DFT results

We ran DFT (LDA) on a sheet of BiSbSTe2 (remark: doubtful) and found that its ionization potential (IP) is 5.12 eV.

We ran HSE06@PBE on the (11-20) surface of CdAl2HfO6 (space group P-3m1) (3.4 Å film) and found that its ionization potential (IP) is 7.76 eV.

When the (11-20) surface of trigonal Cd3S2Te (space group P-3m1) (4.0 Å thick film) is calculated with DFT (r2SCAN), the ionization potential (IP) is 5.98 eV.

When the (010) surface of RbAlO2 (space group Pna21) (4.0 Å film) is calculated with PBE+D3(BJ), the ionization potential (IP) is 4.05 eV.

When the (100) surface of Ga2AlSb3 (space group I-4m2) (8.8 Å film) is calculated with PBE+D4, the ionization potential (IP) is 4.68 eV.

When a film, in (100) orientation, of Al2Ga2P3Cl3 (roughly 10 angstroms thick, using the ordered phase's crystallographic axes) is calculated with HSE06@PBE, the ionization potential (IP) is 5.96 eV.

We ran HSE06@PBE on a two-dimensional (2D) nanosheet of monoclinic MoWSeTe3 (space group C2/m) (1 monolayer) (remark: doubtful) and found that its ionization potential (IP) is 5.08 eV.

When the (100) surface of orthorhombic Al2In3As2Sb3 (space group Imm2) (8.9 Å thick film) is calculated with rev-vdW-DF2, the ionization potential (IP) is 4.75 eV.

We ran DFT-PBE on a two-dimensional (2D) nanosheet of ordered Ge0.5Si0.5P and found that its ionization potential (IP) is 5.74 eV.

When a sheet of Pt2SSe3 (space group P2/m) (2 layers) is calculated with rev-vdW-DF2, the ionization potential (IP) is 5.25 eV.

When the (11-20) surface of rhombohedral Al2Ga2P3As (space group R3m) (5.9 Å thick film) is calculated with DFT-PBE, the ionization potential (IP) is 5.47 eV.

We ran DFT-PBE on the (100) surface of tetragonal InSc2YN4 (space group I-4m2) (4.6 Å thick film) and found that its ionization potential (IP) is 3.29 eV.

We ran DFT-PBE on the (11-20) surface of SrZn2Sb2 (space group P-3m1) (6.8 Å film) and found that its ionization potential (IP) is 3.80 eV.

Experimentally, GaS (P63/mmc) has an ionisation energy of 6.5 eV (ultraviolet photoemission in ultrahigh vacuum). When a two-dimensional (2D) nanosheet of beta-gallium(II) sulfide (space group P63/mmc) (1 monolayer) is calculated with r2SCAN+D3(BJ), the ionization potential (IP) is 6.47 eV.

As measured, ZnSe (phase not stated) has an ionisation energy of 6.82 eV (photothreshold). When the (10-10) surface of wurtzite zinc(II) selenide (3.4 Å thick film) is calculated with HSEsol, the ionization potential (IP) is 6.37 eV.

When the (10-11) surface of silicon-XII (hydrogen-terminated film, 19.8 Å thick) is calculated with hybrid DFT (HSE06), the ionization potential (IP) is 4.42 eV.

When a two-dimensional (2D) nanosheet of rhombohedral GeBi2Te4 (space group R-3m) (2 layers thick) is calculated with DFT (r2SCAN), the ionization potential (IP) is 5.09 eV.

When a two-dimensional (2D) nanosheet of orthorhombic SnGeSeTe (space group Pmc21) (2 layers thick) is calculated with rev-vdW-DF2 (remark: doubtful), the ionization potential (IP) is 4.42 eV.

We ran DFT-PBE on the (11-20) surface of trigonal Al3PAs2 (space group P3m1) (6.0 Å thick film) and found that its ionization potential (IP) is 5.42 eV.

We ran DFT-PBE on a (001) film of ZnWO4 (about 7 Å thick, with S for the outermost O) and found that its ionization potential (IP) is 6.78 eV.

When the (100) surface of Cd3SSe2 (space group I-4m2) (8.6 Å film) is calculated with HSE06@PBE, the ionization potential (IP) is 6.35 eV.

We ran DFT-PBE on the (11-20) surface of hexagonal GaIn2ScO6 (space group P-6m2) (5.1 Å thick film) and found that its ionization potential (IP) is 5.73 eV.

Experiment gives SiO2 (amorphous) an ionisation energy of 9.4 eV. When the (100) surface of α-cristobalite SiO2 (space group P43212) (7.6 Å film) is calculated with HSE06@PBE, the ionization potential (IP) is 9.39 eV.

When a two-dimensional (2D) nanosheet of monoclinic ordered InTe0.5Se0.5 (space group Cm) (1 monolayer) is calculated with optB88-vdW (remark: doubtful), the ionization potential (IP) is 5.70 eV.

Experiment gives Bi2Te3 (R-3m) an ionisation energy of 5.3 eV (photoemission threshold). We ran DFT-PBE on a two-dimensional (2D) nanosheet of rhombohedral bismuth(III) telluride (space group R-3m) (1 monolayer) and found that its ionization potential (IP) is 5.37 eV.

We ran DFT (r2SCAN) on the (110) surface of zinc-blende SiGe (space group F-43m) (5.9 Å film, hydrogen-capped) and found that its ionization potential (IP) is 4.87 eV.

When a two-dimensional (2D) nanosheet of monoclinic PtSnSe4 (space group C2/m) (1 monolayer) is calculated with rev-vdW-DF2, the ionization potential (IP) is 5.63 eV.

We ran WC on the (010) surface of monoclinic Li4SiGeO6 (space group Cm) (9.5 Å thick film) and found that its ionization potential (IP) is 5.95 eV.

When the (11-20) surface of trigonal ordered In0.5Ga0.5Sb (space group P3m1) (4.5 Å thick film) is calculated with DFT (LDA), the ionization potential (IP) is 5.11 eV.

When a two-dimensional (2D) nanosheet of rhombohedral WSSe (space group R3m) (2 layers thick) is calculated with PBE+D3(BJ) (remark: doubtful), the ionization potential (IP) is 5.60 eV.

We ran DFT (r2SCAN) on a film, in (010) orientation, of KO3Cl (slab thickness of about 8 Å) and found that its ionization potential (IP) is 6.96 eV.

We ran DFT (LDA) on the (100) surface of TiBrCl (space group P4/nmm) (11.0 Å film) and found that its ionization potential (IP) is 4.13 eV.